First-principles data

DFT-r2SCAN gives Co6NiPt (#123) (2:2 superlattice) an average volume per atom of 11.5 A^3/atom. DFT-PBEsol predicts that GaInLaPd2Sc (#13) (2:2 superlattice) has an average volume per atom of 20.5 A^3/atom. DFT-PBEsol gives Ge2Ta2TiZr (#107) an average volume per atom of 17.5 A^3/atom. DFT-PBEsol predicts that AlCr2Mn3 (#123) has an average volume per atom of 11.2 A^3/atom. DFT-HSE06 predicts that HfZrB4 (P6/mmm) (1 + 1 superlattice) has an average volume per atom of 10.0 A^3/atom. PET-OMat-S (machine-learned potential) gives LaScZr2P4 (P2/m) (1 + 1 superlattice) an average volume per atom of 20.6 A^3/atom. MACE-MPA-0 (machine-learned potential) gives NiMoAs2 (P63/mmc) an average volume per atom of 15.5 A^3/atom. HISS predicts that BaBiN3 (Pm-3m) has an average volume per atom of 15.9 A^3/atom. DFT-r2SCAN predicts that Ge2Ni2PdPt (#11) (2:2 superlattice) has an average volume per atom of 13.5 A^3/atom. SevenNet-l3i5 (machine-learned potential) gives AgAuBa4F2O4 (#12) an average volume per atom of 23.6 A^3/atom. DFT-PBEsol gives CCrHfN (#119) (1:1 superlattice) an average volume per atom of 10.3 A^3/atom. r2SCAN+D3(BJ) gives PdSeTe (#164) (2:2 superlattice) an average volume per atom of 22.1 A^3/atom. MACE-MPA-0 (machine-learned potential) gives Co2GaNb2 (#127) an average volume per atom of 14.5 A^3/atom. DFT-r2SCAN predicts that HfPb2 (Cmcm) has an average volume per atom of 25.0 A^3/atom. rev-vdW-DF2 gives HfSeTe (P-3m1) an average volume per atom of 27.5 A^3/atom. r2SCAN-L predicts that BiCa2Cu2Sb (#115) (2:2 superlattice) has an average volume per atom of 23.8 A^3/atom. PET-OMat-S (machine-learned potential) predicts that BCSi2Zr6 (#38) (2:2 superlattice) has an average volume per atom of 17.6 A^3/atom. r2SCAN+SOC gives gamma-AlTi an average volume per atom of 16.1 A^3/atom. MACE-MPA-0 (machine-learned potential) predicts that C2GaInO2Y2 (#156) (1:1 superlattice) has an average volume per atom of 15.2 A^3/atom. DFT-PBEsol predicts that AlCo2Ni (#225) has an average volume per atom of 10.9 A^3/atom. DFT-PBEsol gives Au2Bi2CeLaSb2 (#25) (1:1 superlattice) an average volume per atom of 25.4 A^3/atom. DFT-PBEsol predicts that BrClO4Sb2Sr2 (#2) (2:2 superlattice) has an average volume per atom of 21.4 A^3/atom. DFT-r2SCAN predicts that S2Se2SrY2 (#10) (1:1 superlattice) has an average volume per atom of 29.0 A^3/atom. DFT-r2SCAN gives AgAuGeO2 (C2/c) an average volume per atom of 16.0 A^3/atom. rigid-ion Morse (force field) gives ZnSiO3 (R3c) an average volume per atom of 8.9 A^3/atom. In experiments on ZnSiO3 (C2/c), the volume is 11.05 Å³/atom (diffraction). DFT-PBEsol predicts that AlCoMn2Sc2 (#12) has an average volume per atom of 14.2 A^3/atom. DFT-PBEsol predicts that Hf3Zr3Ge2N (P31m) (1 + 1 superlattice) has an average volume per atom of 19.5 A^3/atom. PET-OMAD-S (machine-learned potential) predicts that In2GaAlAs4 (Cm) has an average volume per atom of 25.5 A^3/atom. DFT-r2SCAN gives Co3Ge4PtZr2 (#115) an average volume per atom of 15.0 A^3/atom. TPSS gives NbNiPd (#47) (1:1 superlattice) an average volume per atom of 14.3 A^3/atom. SevenNet-0 (machine-learned potential) predicts that AgIr2Mo2PtW2 (#6) (2:2 superlattice) has an average volume per atom of 15.5 A^3/atom. DFT-PBEsol gives Co2NbPt2Ru2Ta (#47) (2:2 superlattice) an average volume per atom of 13.7 A^3/atom.